Al1 Cu2 Ga1 O4 (P3̄m1) by HSE06 -> calculated Eg^dir 3.978 eV
ZnSiO3 (C2/m), (100) surface, 11.8 Å film by LDA -> calculated Eg^dir 1.411 eV
Si3 Sn1 (Pmn2₁) by HSE06@PBE -> calculated Eg^dir 0.802 eV
SnGeSi4 (Imm2), (010) surface, 18.0 Å film, hydrogen-capped by PBEsol -> calculated Eg^dir 0.295 eV
beta-GaTe, two-dimensional structure, 3 layers by r2SCAN+D3(BJ) -> calculated Eg^dir 1.554 eV [expt.: GaTe (P63/mmc): smallest direct gap 1.45 eV (film, optical transmission)]
GaInSb2 (P3m1), (11-20) surface, 6.6 Å film by PBE -> calculated Eg^dir 0.956 eV [expt.: bulk Ga0.5In0.5Sb (alloy, F-43m): band gap 0.34 eV]
In3GaSe3S (Cm), sheet, 1 layer by HSEsol -> calculated Eg^dir 2.590 eV
monoclinic GaAlO₃, (110) facet, 11.6 Å film by LDA -> calculated Eg^dir 1.951 eV [expt.: GaAlO3 (alloy, R-3c): band gap 6.45 eV (film, XPS energy-loss onset)]
As1 In3 Sb2 (P3m1), (112̄0) facet, 6.8 Å film by PBEsol -> calculated Eg^dir 0.552 eV
GaSe (P-6m2) by GLLB-SC -> calculated Eg^dir 1.455 eV [expt.: smallest direct gap 2.02 eV (2H epsilon layered hexagonal, 300 K, optical absorption)]
Al2 Ga1 In1 P4 (Cm) by HSE06@PBE -> calculated Eg^dir 2.465 eV
Bi1 Sb1 Sn1 Te4 (R3m), two-dimensional structure, 1 layer by optB88-vdW -> calculated Eg^dir 0.903 eV
GaAl2P3 (Cc) by PBE+D3(BJ) -> calculated Eg^dir 1.984 eV
beta-Si₃N₄ (P6₃/m) by LDA -> calculated Eg^dir 4.279 eV [expt.: Si3N4 (γ, spinel, Fd-3m): band gap 5.05 eV (direct)]
alpha-quartz SiO₂ by HSE06@PBE -> calculated Eg^dir 8.093 eV [expt.: SiO2 (P42/mnm): optical gap 8.75 eV (single crystal, 290 K, optical absorption threshold)]
Bi3 Sb1 Te6 (Cm) by HSE06 -> calculated Eg^dir 0.439 eV
Ge1 O4 Sn1 (Cmmm) by HSE06@PBE -> calculated Eg^dir 2.776 eV
Ba1 C1 Cl1 N1 S1 (P2₁/m) by PBE0@PBE -> calculated Eg^dir 6.019 eV
hexagonal La2O3 (P-3m1), (0001) surface, 6.0 Å film by PBE -> calculated Eg^dir 3.873 eV [expt.: La2O3 (C-form, Ia-3): optical gap 5.6 eV (film, onset of strong absorption, UV absorption edge)]
LiC (Immm), (100) surface, 7.3 Å film by optB88-vdW -> calculated Eg^dir 3.737 eV
Ge2 Sn1 Te3 (Cm) by TPSS -> calculated Eg^dir 0.538 eV
Bi2 Ca1 Mg2 (P3̄m1), (112̄0) facet, 7.2 Å film by HSE06 -> calculated Eg^dir 0.819 eV
chalcopyrite CuAlSe₂, (110) facet, 6.0 Å film by r2SCAN0 -> calculated Eg^dir 2.660 eV [expt.: bulk CuAlSe2 (I-42d): band gap 2.7 eV]
rhombohedral perovskite LaAlO₃, (112̄0) facet, 10.7 Å film by PBE0 -> calculated Eg^dir 5.958 eV [expt.: bulk LaAlO3 (rhombohedral perovskite, R-3c): band gap 5.5 eV (single crystal, 300 K, VUV optical absorption)]